DFT results

DFT-PBEsol gives BeZrB [P-6m2] a volume of 11.5 Å3/atom. PET-MAD-S 1.6 (machine-learned potential) gives MgAg [R-3m] a volume of 18.8 Å3/atom. In the lab, MgAg (Pm-3m) shows a volume of 17.64 Å³/atom (diffraction). PET-MAD-S 1.6 (machine-learned potential) predicts that monoclinic As2BaGa2 [P21/c, monoclinic] has a volume of 25.9 Å3/atom. As measured, it has a volume of 25.62 Å³/atom (200 K, diffraction). PET-MAD-S 1.6 (machine-learned potential) predicts that rock-salt CNb [Fm-3m, cubic] has a volume of 11.4 Å3/atom. As measured, it has a volume of 11.16 Å³/atom (diffraction). PET-MAD-S 1.6 (machine-learned potential) gives orthorhombic GeS4SbSc [F222, orthorhombic] a volume of 21.9 Å3/atom. WC predicts that orthorhombic CoFe [Cmme, orthorhombic] has a volume of 11.0 Å3/atom. In the lab, CoFe (Pm-3m) shows a volume of 11.66 Å³/atom (diffraction). DFT-PBEsol gives triclinic Nb5O15Ta [P1, triclinic] a volume of 12.7 Å3/atom. PET-OMAD-S (machine-learned potential) predicts that MgTaN2 [P4/mmm] has a volume of 10.1 Å3/atom. DFT-PBEsol predicts that tetragonal ordered Mg0.25Hg0.75Te [I-42m, tetragonal] has a volume of 34.2 Å3/atom. PBE+D3(BJ) predicts that monoclinic S2Si [P21/c, monoclinic] has a volume of 22.4 Å3/atom. Experimentally, S2Si (I-42d) has a volume of 21.34 Å³/atom (diffraction). SevenNet-l3i5 (machine-learned potential) gives tetragonal Ba2O6SnTi [P4/mmm, tetragonal] a volume of 13.9 Å3/atom. PW91 predicts that bcc In has a volume of 27.5 Å3/atom. In the lab, In (I4/mmm) shows a volume of 25.49 Å³/atom (diffraction). DFT-PBEsol gives trigonal CdMgO3Zn [P3m1, trigonal] a volume of 10.7 Å3/atom. PET-MAD-S 1.6 (machine-learned potential) predicts that orthorhombic B4NbZr [Pmmm, orthorhombic] has a volume of 9.8 Å3/atom. DFT (r2SCAN) predicts that monoclinic ordered YSc1.5In0.5N3 [C2/m, monoclinic] has a volume of 12.7 Å3/atom. SevenNet-0+D3(BJ) (machine-learned potential) gives rhombohedral O12Sc4TiZr2 [R-3, rhombohedral] a volume of 11.6 Å3/atom. PET-OMat-S (machine-learned potential) gives tetragonal ordered Hf0.5Zr0.5O2 [P-421m, tetragonal] a volume of 12.9 Å3/atom. rev-vdW-DF2 gives FeBiSbTe4 [R3m] a volume of 29.8 Å3/atom. DFT-PBE gives rhombohedral ordered Ga0.6Al0.4As [R3m, rhombohedral] a volume of 23.7 Å3/atom. PET-OMat-S (machine-learned potential) predicts that monoclinic BCTi2 [P21/m, monoclinic] has a volume of 10.6 Å3/atom. PET-OMat-S (machine-learned potential) gives orthorhombic ordered In0.4Ga0.2Al0.4N [Imm2, orthorhombic] a volume of 12.8 Å3/atom. DFT-PBEsol gives zircon-type HfO4Si a volume of 10.8 Å3/atom. Measurements on it find a volume of 10.73 Å³/atom (diffraction). DFT-PBEsol predicts that tetragonal O2Zr has a volume of 11.1 Å3/atom. As measured, it has a volume of 11.16 Å³/atom (diffraction). PET-MAD-S 1.6 (machine-learned potential) predicts that orthorhombic AlAsGa2P2 [Imm2, orthorhombic] has a volume of 21.1 Å3/atom. PET-OMAD-S (machine-learned potential) predicts that monoclinic Br12Cs3Pb4Tl [Pm, monoclinic] has a volume of 35.6 Å3/atom. SevenNet-0 (machine-learned potential) predicts that trigonal ordered Mg0.5Zn0.5O [P3m1, trigonal] has a volume of 12.3 Å3/atom. PET-MAD-S 1.6 (machine-learned potential) gives orthorhombic Pb4S2SeSnTe2 [Imm2, orthorhombic] a volume of 30.3 Å3/atom. GFN1-xTB (tight binding) predicts that cubic C3Ge5 [P-43m, cubic] has a volume of 15.3 Å3/atom. MACE-MPA-0 (machine-learned potential) gives Ti4CN [C2/m] a volume of 13.1 Å3/atom. DFT-PBEsol gives Ru a volume of 13.3 Å3/atom. Experiment gives it a volume of 13.57 Å³/atom (diffraction). DFT-PBEsol gives monoclinic NbO4Ti [Cm, monoclinic] a volume of 12.5 Å3/atom. DFT-PBE predicts that In4GaAlAsP5 [Cm] has a volume of 24.9 Å3/atom.